Computed values

r2SCAN predicts that AuCu3-type YTl3 (space group Pm-3m) has an electronic DOS in a window of about ±0.4 eV centered on the Fermi energy of 0.501 states/eV per atom and a highest Gamma-point phonon wavenumber of the calculated cell of 133.5 cm⁻¹.
PBEsol gives GaAlNSb (space group P3m1) a formation energy per atom of 0.03 eV atom⁻¹.
CHGNet 0.3.0+D3(BJ) (machine-learned potential) predicts that laitakarite (Bi4Se3) has a mean atomic volume of 30.0 A^3/atom. As measured, it has a volume of 30.08 Å³/atom (diffraction).
TASK gives magnesium cyanamide (space group No. 194) an electron effective mass m* of 0.80 m_e.
optB88-vdW predicts that rutile tungsten dioxide (at 3 GPa) has a mean atomic volume of 11.2 A^3/atom. Experiment gives WO2 (P21/c) at ambient pressure a volume of 11.09 Å³/atom (diffraction).
HSE06 predicts that CoPtAl2 (space group P1) has an electronic DOS in a window of about ±0.4 eV centered on the Fermi energy of 0.202 states/eV per atom, a degree of spin polarisation around EF of -30.03 % and a highest spin magnetic moment among all atomic sites of 1.505 μB.
HSE06 predicts that MnBa2SeO6 (space group No. 123) (remark: not the ground state) has a formation energy per atom of -1.81 eV atom⁻¹.
HSE06 predicts that ZnBa3Se4 (space group No. 167) has a mean atomic volume of 32.7 A^3/atom.
r²SCAN+rVV10 predicts that r-boron nitride (space group No. 160) (+3% shear strain between [1-100] and [11-20]) (remark: doubtful) has a directional harmonic mean hole mass ⟨1/mh*⟩⁻¹ of 0.927 m_e.
HSE06+D3(BJ) gives Pt2TaS2Se4 (space group No. 156) (+1% uniaxial strain along [11-20]) an electronic DOS in a window of about ±0.2 eV centered on the Fermi energy of 0.191 states/eV per atom.
WC predicts that OsNb3Zr (space group No. 160) has an electronic DOS in a window of about ±0.2 eV centered on the Fermi energy of 0.891 states/eV per atom.
HSE03 predicts that TaCrIrNi (space group Pmmm) has a calculated band gap Eg of 0.00 eV.
PBEsol gives In2NaAgTe4 (space group No. 121) a formation energy per atom of -0.34 eV atom⁻¹.
PBEsol predicts that NiCe (space group No. 166) (remark: without LO-TO splitting) has a highest optical phonon frequency at Γ of 160 cm⁻¹.
PET-MAD-S 1.6+D3(BJ) (machine-learned potential) predicts that NaCsFrSb (space group No. 164) has a formation energy per atom of -0.54 eV atom⁻¹.
HSE06 predicts that Cu6Pt5Ni3Co2 (space group No. 1) (P1 order with 47% unlike pairs) (remark: doubtful: it includes the strain energy of another functional's geometry) has an energy relative to the P1 ordering with 59% unlike pairs of 32.72 meV/atom.
PET-OMat-S (machine-learned potential) predicts that MgTa2O6 (space group P42/mnm) (-1.5% uniaxial strain along [110]) has a mean atomic volume of 11.6 A^3/atom. As measured, unstrained MgTa2O6 (P42/mnm) has a volume of 11.38 Å³/atom (diffraction).
r2SCAN gives InZnNi6 (space group No. 187) (spins ferromagnetic) an electronic DOS in a window of about ±0.2 eV centered on the Fermi energy of 0.832 states/eV per atom, a degree of spin polarisation around EF of -64.18 % and a highest spin magnetic moment among all atomic sites of 0.440 μB.
PBEsol predicts that ordered Sn2Se2.5S0.5 (space group No. 12) has an electronic DOS in a window of about ±0.2 eV centered on the Fermi energy of 0.319 states/eV per atom.
PBEsol predicts that FeRhNi2 (space group P4/mmm) has a mean atomic volume of 11.6 A^3/atom.
PET-OMAD-S (machine-learned potential) predicts that Pb5S2Se2Te (space group C2/m) has a mean atomic volume of 28.3 A^3/atom.
r2SCAN predicts that Al2Ga2P3As (space group P3m1) has a mean atomic volume of 21.0 A^3/atom.
r²SCAN+D3(BJ)-ATM gives C2N2S (space group No. 61) (+1% biaxial strain in the (100) plane) an E_strained − E_unstrained of 0.221 meV/atom and a mean in-plane normal stress in the tension-positive convention of 0.197 GPa.
r2SCAN gives Ir3Fe13 (space group No. 123) an electronic DOS in a window of about ±0.4 eV centered on the Fermi energy of 0.541 states/eV per atom, a degree of spin polarisation around EF of -33.21 % and a highest spin magnetic moment among all atomic sites of 2.985 μB.